cubic hafnium zirconium iridium boride HfZrIr6B (F-43m), (001) biaxial strain, ε = +3%; DFT-LDA; electronic DOS in a window of about ±0.2 eV centered on the Fermi energy: 0.432 states/eV per atom
cubic intermetallic Li2CdSn (F-43m); DFT (PBEsol); ρ: 5.403 g/cc; avg. NN distance r_NN: 2.903 Å; lattice parameter a: 6.703 Å; average distance from the Cd site to its 8 nearest neighbors: 2.903 Å [expt.: a = 6.727 Å (experimental value quoted from Pobitschka and Schuster)]